Compound; Symmetry; System; Theory; Remark; Result; lab value
LiInSn2O6; Pmm2; -; PBE0@PBE; -; calculated band gap 3.1 eV; -
CdZn4S5; R3m; -; Stillinger-Weber (force field); -; volume 21 Å³/atom; -
Ti2TaMoSi4; Pmm2, no. 25; -; DFT-PBEsol; -; density of states within about 0.2 eV of the Fermi level 0.424 states/eV per atom; -
Ga2NP; R3m, no. 160; under uniaxial strain of -2.4% in the [0001] direction; DFT-PBEsol; -; "lattice constant a 3.531 Å; lattice constant c 17.06 Å; density 4.989 g/cm³; mean distance to the nearest neighbour 2.053 Å; shortest distance from N to its first shell of neighbours 1.934 Å; longest distance from N to its first shell of neighbours 2.102 Å"; -
RuNiSi4; R-3m; at 5 GPa; MACE-MPA-0 (machine-learned potential); -; volume 14 Å³/atom; -
TiCoSi; Pnma; -; DFT-PBE; -; longest distance from Si to its first shell of neighbours 2.632 Å; -
hcp magnesium; P6_3/mmc, no. 194; under uniaxial strain of +2.25% in the [11-20] direction; DFT (LDA); -; volume 22 Å³/atom; unstrained Mg (P63/mmc): volume 23.79 Å³/atom (diffraction)
Nb2W5; C2/m, no. 12; under uniaxial strain of +2% in the [100] direction; DFT-PBE; -; density of states within about 0.2 eV of the Fermi level 0.431 states/eV per atom; -
NbTiCSi; P4/mmm, no. 123; pressurized to 4.5 GPa; DFT-PBEsol; -; "density of states within about 0.2 eV of the Fermi level 0.436 states/eV per atom; mean Fermi velocity 4.887 10⁵ m/s"; -
ScAlN2; R-3m, no. 166; -; DFT-PBE; without LO-TO splitting; top optical phonon 668 cm-1; -
HfZrTa2O8; P-4m2, no. 115; -; SevenNet-l3i5 (machine-learned potential); -; volume 11 Å³/atom; -
chromium(III) chloride (CrCl3); -; 2D slab; RPBE; -; electron affinity 5.0 eV; -